DFT results

Calculations on orthorhombic Sr₂PbTiO₆ [Amm2, No. 38] with DFT (PBE) (remark: doubtful) yield a D_calc of 6.084 g/cm3, a b of 5.896 Å, a c of 6.025 Å and a mean bond length between the Pb site and its 6 nearest neighbours of 2.137 Å.

With DFT (PBEsol), we obtain for rhombohedral Hf₃Zr₂B₄N [R3m, No. 160] a D_calc of 9.584 g/cm3, an average distance from each atom to its closest neighbor of 2.358 Å, a lattice parameter a of 3.343 Å, a c of 41.64 Å and a mean bond length between the B site and its 6 nearest neighbours of 2.393 Å.

With DFT (PBE), we obtain for orthorhombic Hf₃Zr₄In [Pmm2, No. 25] a D_calc of 9.225 g/cm3, an average distance from each atom to its closest neighbor of 3.136 Å, a lattice parameter a of 3.202 Å, a b of 10.26 Å, a c of 5.562 Å and a mean bond length between the In site and its 12 nearest neighbours of 3.197 Å.

Calculations on B2 MgSc with DFT (r2SCAN) yield a D_calc of 2.470 g/cm3, an average distance from each atom to its closest neighbor of 3.116 Å, a lattice parameter a of 3.598 Å and a mean bond length between the Sc site and its 8 nearest neighbours of 3.116 Å. When MgSc (Pm-3m) is measured, a = 3.597 Å (CsCl type, 298 K).

Calculations on V2ZrTi2N5 [Cm] with DFT (PBE) yield a D_calc of 6.043 g/cm3, an average distance from each atom to its closest neighbor of 2.052 Å, a lattice parameter a of 9.591 Å, a b of 4.287 Å, a c of 6.776 Å and a β angle of the conventional unit cell of 134.9 degrees.

With rVV10, we obtain for PbSi3C2Ge2 [P3m1] a D_calc of 5.568 g/cm3, an average distance from each atom to its closest neighbor of 2.182 Å, a lattice parameter a of 3.225 Å, a c of 15.26 Å and a d_avg (Pb site to first-shell neighbours) of 2.508 Å.

Calculations on GeSnBr2I2 [R3m] with rev-vdW-DF2 yield a D_calc of 4.818 g/cm3, an average distance from each atom to its closest neighbor of 2.993 Å, a lattice parameter a of 4.253 Å, a c of 39.93 Å and a mean bond length between the Ge site and its 6 nearest neighbours of 2.951 Å.

With DFT (PBE), we obtain for monoclinic HfZrGe₂O₈ [Pm, No. 6] a D_calc of 6.304 g/cm3, an average distance from each atom to its closest neighbor of 1.852 Å, a lattice parameter a of 5.614 Å, a b of 3.717 Å, a c of 7.018 Å and a β angle of the conventional unit cell of 102.4 degrees.

With rev-vdW-DF2, we obtain for monoclinic MnSSe [P2/m, No. 10] a D_calc of 4.968 g/cm3, an average distance from each atom to its closest neighbor of 2.365 Å, a lattice parameter a of 5.636 Å, a b of 3.345 Å, a c of 5.886 Å and a β angle of the conventional unit cell of 90.63 degrees.

With DFT (PBE), we obtain for bcc elemental sodium a D_calc of 1.031 g/cm3, an average distance from each atom to its closest neighbor of 3.637 Å, a lattice parameter a of 4.199 Å and a mean bond length between the Na site and its 8 nearest neighbours of 3.637 Å. Measurements on it find a density of 970 kg/m³ (at STP) and a = 4.291 Å (bcc).

With DFT (PBEsol), we obtain for hexagonal Zr₃Si₃N₈ [P6̄, No. 174] a D_calc of 4.122 g/cm3, an average distance from each atom to its closest neighbor of 1.833 Å, a lattice parameter a of 8.336 Å, a c of 3.146 Å and a mean bond length between the Zr site and its 4 nearest neighbours of 2.036 Å.

With DFT (PBE), we obtain for hexagonal Ni₃Pd [P6₃/mmc, No. 194] a D_calc of 9.681 g/cm3, an average distance from each atom to its closest neighbor of 2.517 Å, a lattice parameter a of 5.159 Å, a c of 4.204 Å and a minimum distance from Pd to any other atom of 2.580 Å.

Calculations on cubic AlSbO₃ [Pm3̄m, No. 221] with DFT (PBE) yield a D_calc of 6.175 g/cm3, an average distance from each atom to its closest neighbor of 2.033 Å, a lattice parameter a of 3.754 Å and a mean bond length between the Sb site and its 12 nearest neighbours of 2.655 Å.

With DFT (PBEsol), we obtain for B2 AuY [Pm-3m] a D_calc of 10.63 g/cm3, an average distance from each atom to its closest neighbor of 3.072 Å, a lattice parameter a of 3.547 Å and a mean bond length between the Y site and its 8 nearest neighbours of 3.072 Å. Experimentally, it has a = 3.559 Å (diffraction).

With DFT (PBE), we obtain for cadmium thiochromite thiospinel (ε_biax = +0.5% in the (001) plane) a D_calc of 4.161 g/cm3, an average distance from each atom to its closest neighbor of 2.436 Å, a shortest center-to-vertex distance in the Cr coordination polyhedron of 2.422 Å, a longest Cr bond length in the first coordination shell of 2.428 Å and an out-of-plane strain ε_⊥ for the (001) orientation of -0.610 %. Experiment gives unstrained CdCr2S4 (spinel, Fd-3m) a density of 4.23 g/cm³ (experimental density).

Calculations on Y2GaP3 [P-6m2] with DFT (PBEsol) yield a D_calc of 4.565 g/cm3, an average distance from each atom to its closest neighbor of 2.719 Å, a lattice parameter a of 3.827 Å, a c of 9.766 Å and a mean bond length between the Ga site and its 6 nearest neighbours of 2.653 Å.

Calculations on monoclinic SnPbO₂ [Cm, No. 8] with rev-vdW-DF2 yield a D_calc of 7.995 g/cm3, an average distance from each atom to its closest neighbor of 2.201 Å, a lattice parameter a of 5.081 Å, a b of 4.808 Å, a c of 12.18 Å and a β angle of the conventional unit cell of 92.33 degrees.

Calculations on Re2S3Te [Pmn21] with rev-vdW-DF2 yield a D_calc of 8.433 g/cm3, an average distance from each atom to its closest neighbor of 2.444 Å, a lattice parameter a of 3.288 Å, a b of 12.95 Å, a c of 5.516 Å and a mean bond length between the Re site and its 6 nearest neighbours of 2.489 Å.

With DFT (PBEsol), we obtain for LiHg5O3F5 [R3m] a D_calc of 8.582 g/cm3, an average distance from each atom to its closest neighbor of 2.161 Å, a lattice parameter a of 6.830 Å, a c of 16.56 Å and a d_avg (Hg site to first-shell neighbours) of 2.357 Å.

With DFT (PBEsol), we obtain for AuVOSe [Pmm2] a D_calc of 8.730 g/cm3, an average distance from each atom to its closest neighbor of 2.139 Å, a lattice parameter a of 3.232 Å, a b of 3.648 Å, a c of 5.533 Å and a mean bond length between the Au site and its 4 nearest neighbours of 2.517 Å.

Calculations on orthorhombic CdSn₅S₆ [Cmm2, No. 35] with rVV10 yield a D_calc of 4.739 g/cm3, an average distance from each atom to its closest neighbor of 2.694 Å, a lattice parameter a of 7.193 Å, a b of 21.54 Å, a c of 4.063 Å and a mean bond length between the S site and its 4 nearest neighbours of 2.801 Å.

With DFT (PBE), we obtain for orthorhombic PbAl₂ZrO₆ [Imm2, No. 44] a D_calc of 6.857 g/cm3, an average distance from each atom to its closest neighbor of 1.985 Å, a lattice parameter a of 5.434 Å, a b of 7.534 Å, a c of 5.305 Å and a mean bond length between the Zr site and its 5 nearest neighbours of 2.139 Å.

With DFT (PBE), we obtain for tetragonal CoPd₃Si₄ [P4mm, No. 99] a D_calc of 7.452 g/cm3, an average distance from each atom to its closest neighbor of 2.419 Å, a lattice parameter a of 3.303 Å, a c of 10.02 Å and a mean bond length between the Co site and its 6 nearest neighbours of 2.434 Å.

With DFT (r2SCAN), we obtain for cubic KScTi₂O₆ [Fm3̄m, No. 225] a D_calc of 4.040 g/cm3, an average distance from each atom to its closest neighbor of 2.080 Å, a lattice parameter a of 7.683 Å and a mean bond length between the Sc site and its 12 nearest neighbours of 2.716 Å.

With DFT (PBE), we obtain for cubic Mo₃Ag [Pm3̄n, No. 223] a D_calc of 10.28 g/cm3, an average distance from each atom to its closest neighbor of 2.593 Å, a lattice parameter a of 5.038 Å and a mean bond length between the Ag site and its 12 nearest neighbours of 2.816 Å.

Calculations on monoclinic zinc pyroarsenate [C2/m, No. 12] with DFT (PBEsol) yield a D_calc of 4.981 g/cm3, an average distance from each atom to its closest neighbor of 1.768 Å, a lattice parameter a of 6.466 Å, a b of 8.589 Å, a c of 4.824 Å and a β angle of the conventional unit cell of 102.2 degrees.

Calculations on GeSiO4 [P2] with DFT (PBEsol) yield a D_calc of 3.448 g/cm3, an average distance from each atom to its closest neighbor of 1.661 Å, a lattice parameter a of 5.544 Å, a b of 4.960 Å, a c of 8.655 Å and a β angle of the conventional unit cell of 90.07 degrees.

With DFT (PBE), we obtain for monoclinic Pd₃Ga₂Sb₂ [C2/m, No. 12] a D_calc of 8.226 g/cm3, an average distance from each atom to its closest neighbor of 2.570 Å, a lattice parameter a of 13.00 Å, a b of 3.994 Å, a c of 6.199 Å and a β angle of the conventional unit cell of 118.2 degrees.

With DFT (PBEsol), we obtain for hexagonal VNb₂CN₂ [P6̄m2, No. 187] a D_calc of 7.567 g/cm3, an average distance from each atom to its closest neighbor of 2.150 Å, a lattice parameter a of 2.902 Å, a c of 8.328 Å and a mean bond length between the V site and its 6 nearest neighbours of 2.100 Å.

Calculations on Cu2IrGa [Fm-3m] with DFT (PBEsol) yield a D_calc of 12.62 g/cm3, an average distance from each atom to its closest neighbor of 2.552 Å, a lattice parameter a of 5.893 Å and a mean bond length between the Ir site and its 8 nearest neighbours of 2.552 Å.

Calculations on orthorhombic ordered InSb₀.₈As₀.₂ [Imm2, No. 44] with DFT (PBE) yield a D_calc of 5.381 g/cm3, an average distance from each atom to its closest neighbor of 2.798 Å, a lattice parameter a of 4.644 Å, a b of 23.15 Å, a c of 6.522 Å and a mean bond length between the Sb site and its 4 nearest neighbours of 2.865 Å.

Calculations on tetragonal Co₉PtNi₂ [P4/mmm, No. 123] with DFT (PBEsol) yield a D_calc of 10.77 g/cm3, an average distance from each atom to its closest neighbor of 2.449 Å, a lattice parameter a of 3.521 Å, a c of 10.48 Å and a d_avg (Co site to first-shell neighbours) of 2.541 Å.